Formula  Symmetry  System  Method  Remark  Volume [Å³ per atom]  observed
MgLaSn₂  P4/mmm  -  rev-vdW-DF2  -  26.7  -
Cd₄Hg₃S₆Se  R3m  -  r2SCAN  -  26.1  -
Be₃ZnSeTe₃  Pm  -  HSE06  -  22.6  -
Y2VPO8  I-4m2  -  PET-OMAD-S (machine-learned potential)  -  12.5  -
Ba₃SrTa₂O₉  P3̄m1  -  SevenNet-0 (machine-learned potential)  -  16.1  Ba3SrTa2O9 (P63/mmc): volume 16.34 Å³/atom (diffraction)
1T-tantalum(IV) sulfide  -  +3.6% uniaxial strain along [11-20]  rVV10  -  20.3  unstrained TaS2 (Fmm2): volume 35.06 Å³/atom (diffraction)
Ta₂Si₃C₄Ge  I4̄m2  -  r2SCAN  -  13.6  -
Sc₃AsS₂Se₄  Cm  +2.25% uniaxial strain along [010]  r2SCAN+D3(BJ)  -  22.9  -
Au2In2SnSb  P-4m2  -  rVV10  -  26.8  -
Li₃BrICl  Cc  -  PET-OMAD-S (machine-learned potential)  -  25.0  -
HfTiAl₂  P4/mmm  -  r2SCAN-L  -  17.3  -
SnGe3O8  Immm  -  PET-OMat-S (machine-learned potential)  -  10.5  -
In2NP  P3m1  -  HSE06  -  20.2  -
AlNi₃Pt₄  I4/mmm  -  r2SCAN  -  13.3  -
LaInSi₂  P3̄m1  -3% biaxial strain in the (11-20) plane  r2SCAN  -  23.0  -
Au₄SnSiBi₄  Pm  -0.75% biaxial strain in the (001) plane  r2SCAN  -  26.1  -
CaCdCu₄O₆  Pmm2  -  HSE06  -  12.2  -
GaVO₄ (gallium vanadate)  I4̄  at 4 GPa  PET-MAD-S 1.6 (machine-learned potential)  -  13.9  -
alpha-SnS  Pnma  +3% biaxial strain in the (001) plane  AM05  -  24.5  unstrained SnS (Pnma): volume 24.54 Å³/atom (diffraction)
BaMn₂Sb₂  I4/mmm  +2% uniaxial strain along [100]  r2SCAN  not the ground state; doubtful  29.0  -
Hf₂RuAl₃  R3̄m  -  HSE06  -  16.7  -
MgBiO3  R-3  -  BEEF-vdW  -  14.1  -
AgAlO₂ (silver aluminum oxide)  I4̄2d  -  r2SCAN  -  12.7  AgAlO2 (P63/mmc): volume 11.09 Å³/atom (diffraction)
SnGe5Si2  Cmm2  -  LDA  -  22.5  -